* TiSiO₄ [Cmmm]: PBE atomic volume 9 A^3/atom
* BiSrSbO₆ [P312]: r²SCAN+rVV10 atomic volume 15 A^3/atom
* AlB₅As₆ [Pm]: GFN1-xTB (tight binding) atomic volume 14 A^3/atom
* 4H-SiC [P6₃mc]: PET-MAD-S 1.6+D3(BJ) (machine-learned potential) atomic volume 10 A^3/atom [observed: SiC (R3m): volume 10.33 Å³/atom (diffraction)]
* BiSbSTe₂ [R3m]: PBE+D3(BJ) atomic volume 29 A^3/atom
* SiGe₂ [C222₁]: Tersoff (force field) atomic volume 20 A^3/atom
* ordered Mg₀.₅Zn₀.₅Br₂ [P1̄]: PBE+D3(BJ) atomic volume 26 A^3/atom
* ordered In₀.₂Ga₀.₈Sb [R3m]: PBE atomic volume 31 A^3/atom
* GaInScYN₄ [P2/m]: LDA atomic volume 12 A^3/atom
* cubic CdTe: vdW-DF-C09 atomic volume 35 A^3/atom [observed: volume 34.01 Å³/atom (diffraction)]
* CuPt [P4/mmm]: PBEsol atomic volume 13 A^3/atom
* rock-salt NaBr [Fm3̄m]: revPBE atomic volume 29 A^3/atom [observed: volume 26.65 Å³/atom (305 K, diffraction)]
* GaInAsBi [P3m1]: PBEsol atomic volume 30 A^3/atom
* NiCu [Pm-3m]: PBEsol atomic volume 11 A^3/atom
* Sb2Te3 [R-3m]: PBE+D3(BJ) atomic volume 31 A^3/atom [observed: volume 31.24 Å³/atom (diffraction)]
* ordered Mg₀.₈Zn₀.₂O [R3̄m]: PBE atomic volume 10 A^3/atom
* Na₃SbSe₂S₂ [Fmm2]: PBE atomic volume 26 A^3/atom
* B2 RuSc: PET-OMat-S (machine-learned potential) atomic volume 17 A^3/atom [observed: volume 16.43 Å³/atom (diffraction)]
* ordered Al₀.₅In₀.₅N [P4/mmm]: PET-MAD-S 1.6 (machine-learned potential) atomic volume 11 A^3/atom
* wurtzite MgTe: PBE+D3(BJ) atomic volume 34 A^3/atom [observed: volume 33.00 Å³/atom (diffraction)]
* Sr2ZrRuO6 [I4/m]: MACE-MPA-0 (machine-learned potential) atomic volume 13 A^3/atom
* Na [Pm3̄n]: PET-OMAD-S (machine-learned potential) atomic volume 37 A^3/atom [observed: Na (Im-3m): volume 39.49 Å³/atom (293 K, diffraction)]
* ordered Sn₀.₂₅Ge₀.₇₅ [P3̄m1]: PBEsol atomic volume 26 A^3/atom
* Pb₃SnS₄ [Pm3̄m]: SevenNet-0 (machine-learned potential) atomic volume 27 A^3/atom
* Rh₆LuLaB₄ [P6/mmm]: SevenNet-0 (machine-learned potential) atomic volume 14 A^3/atom
* ordered Sn₀.₅Ge₀.₅O₂ [Pmmm]: MACE-MPA-0 (machine-learned potential) atomic volume 11 A^3/atom
* ordered InP₀.₆As₀.₄ [Imm2]: PBE atomic volume 27 A^3/atom
* Nb₂TaSr₃O₉ [P3̄m1]: r²SCAN+rVV10 atomic volume 13 A^3/atom
* SnSi₅Ge₆ [Pm]: GFN1-xTB (tight binding) atomic volume 24 A^3/atom
* Al₂Ni [Immm]: PBE atomic volume 14 A^3/atom
* cuprite Cu₂O: rigid-ion Morse (force field) atomic volume 13 A^3/atom [observed: volume 12.96 Å³/atom (diffraction)]
* Al₄GeO₈ [C2/m]: PBE atomic volume 10 A^3/atom